First-principles data

| Compound | Space group | System | observed | Functional | Remark | Result |
|---|---|---|---|---|---|---|
| Sc4GaAlAs6 | P3m1 | - | - | MACE-MPA-0 (machine-learned potential) | - | C44 11.22 GPa |
| In2Ga4Sb3As3 | P3m1 | - | - | PET-OMat-S (machine-learned potential) | - | C44 22.98 GPa; Poisson's ratio ν_H in the Hill approximation 0.259; Vickers hardness predicted by an empirical model 4.037 GPa; polycrystalline longitudinal sound velocity 3.954 km/s; transverse wave speed c_T in a polycrystalline solid 2.254 km/s; elastic-constant Debye temperature T_D 243.1 K |
| Th2SbO2I | P4mm | - | - | MACE-MPA-0 (machine-learned potential) | - | C44 72.59 GPa; Poisson's ratio ν_H in the Hill approximation 0.284; polycrystalline longitudinal sound velocity 4.546 km/s; transverse wave speed c_T in a polycrystalline solid 2.496 km/s; elastic-constant Debye temperature T_D 297.2 K |
| NaLiS2 | P63/mmc | - | - | PET-OMAD-S (machine-learned potential) | - | C44 3.19 GPa |
| Sc2InAlO6 | R3 | - | - | MACE-MPA-0 (machine-learned potential) | - | C44 80.82 GPa; Poisson's ratio ν_H in the Hill approximation 0.286; polycrystalline longitudinal sound velocity 7.653 km/s; transverse wave speed c_T in a polycrystalline solid 4.193 km/s; elastic-constant Debye temperature T_D 619.1 K |
| VNbC2 | P-6m2 | - | - | PET-OMat-S (machine-learned potential) | - | C44 99.98 GPa; Poisson's ratio ν_H in the Hill approximation 0.335; polycrystalline longitudinal sound velocity 7.872 km/s; transverse wave speed c_T in a polycrystalline solid 3.918 km/s; elastic-constant Debye temperature T_D 603.7 K |
| Ga2Al2SbAs3 | R3m | - | - | PET-MAD-S 1.6 (machine-learned potential) | - | C44 34.15 GPa |
| ZrTa2N3 | I4/mmm | - | - | MACE-MPA-0 (machine-learned potential) | - | C44 77.72 GPa; Poisson's ratio ν_H in the Hill approximation 0.356; polycrystalline longitudinal sound velocity 6.391 km/s; transverse wave speed c_T in a polycrystalline solid 3.024 km/s; elastic-constant Debye temperature T_D 448.9 K |
| Mo2SeTe3 | P-3m1 | P-3m1 configuration, 20% heteroatomic pairs | - | DFT-LDA | - | C44 20.09 GPa; Poisson's ratio ν_H in the Hill approximation 0.208 |
| TiTa2WCo8 | P3m1 | - | - | MACE-MPA-0 (machine-learned potential) | - | C44 60.71 GPa; Poisson's ratio ν_H in the Hill approximation 0.345; polycrystalline longitudinal sound velocity 5.128 km/s; transverse wave speed c_T in a polycrystalline solid 2.496 km/s; elastic-constant Debye temperature T_D 359.7 K |
| InTe | I4/mcm | - | Debye temperature = 169 K (single crystal, calorimetric, T^3 term of the specific heat) | DFT (PBEsol) | - | C44 18.53 GPa; Poisson's ratio ν_H in the Hill approximation 0.235; polycrystalline longitudinal sound velocity 2.716 km/s; transverse wave speed c_T in a polycrystalline solid 1.598 km/s; elastic-constant Debye temperature T_D 168.7 K |
| In3GaSbAs3 | R3m | - | - | PET-OMat-S (machine-learned potential) | - | C44 22.55 GPa; Poisson's ratio ν_H in the Hill approximation 0.269; Vickers hardness predicted by an empirical model 3.913 GPa; polycrystalline longitudinal sound velocity 3.927 km/s; transverse wave speed c_T in a polycrystalline solid 2.209 km/s; elastic-constant Debye temperature T_D 236.2 K |
| Ti | Fm-3m | - | Ti (P63/mmc): longitudinal speed of sound = 6070 m/s (298 K), transverse speed of sound = 3.125 km/s (polycrystal, 295 K); Ti (hcp, P63/mmc): Poisson's ratio = 0.34; Ti (phase not stated): Debye temperature = 420 K (low temperature limit) | DFT (PBEsol) | - | C44 57.83 GPa; Poisson's ratio ν_H in the Hill approximation 0.353; polycrystalline longitudinal sound velocity 5.854 km/s; transverse wave speed c_T in a polycrystalline solid 2.789 km/s; elastic-constant Debye temperature T_D 366.2 K |
| ScZnAlO4 | R3m | - | - | MACE-MPA-0 (machine-learned potential) | - | C44 58.71 GPa |
| In2SbP | P-4m2 | - | - | WC | doubtful | C44 29.69 GPa; Poisson's ratio ν_H in the Hill approximation 0.313; Vickers hardness predicted by an empirical model 3.352 GPa; polycrystalline longitudinal sound velocity 3.948 km/s; transverse wave speed c_T in a polycrystalline solid 2.059 km/s; elastic-constant Debye temperature T_D 220.0 K |
| C40 NbSi2 | P6222 | - | C44 = 145.3 GPa (single crystal, resonant ultrasound spectroscopy), Poisson's ratio = 0.18 (single crystal, isotropic average of resonant ultrasound elastic constants), Debye temperature = 579 K (calorimetric, low-temperature specific heat) | PET-MAD-S 1.6 (machine-learned potential) | - | C44 146.0 GPa; Poisson's ratio ν_H in the Hill approximation 0.153; polycrystalline longitudinal sound velocity 7.920 km/s; transverse wave speed c_T in a polycrystalline solid 5.069 km/s; elastic-constant Debye temperature T_D 680.3 K |